In the lab, Co (Fm-3m) shows a saturation magnetisation of 1.759 T (γ). In the lab, Co (cubic close-packed (fcc), nanocrystalline, Fm-3m) shows an ordered moment of 1.8 μB (film, 21.6 nm, for Co, 300 K, SQUID magnetometry). Calculations on face-centered cubic Co with DFT-r2SCAN yield a largest atomic magnetic moment of 1.95 Bohr magnetons, a μ0M of 1.98 T, a magnitude of the spin polarization at the Fermi level of 59 % and an energy change from FM to the most stable non-FM ordering of 267 meV per magnetic atom.